Simulation summary

We ran GGA-PBE on ScInN2 [C2/m] and found that its volume per atom is 12.3 Å3/atom.
We ran AM05 on Heusler Co2MnSi and found that its volume per atom is 10.7 Å3/atom. In experiments on it, the volume is 11.09 Å³/atom (diffraction).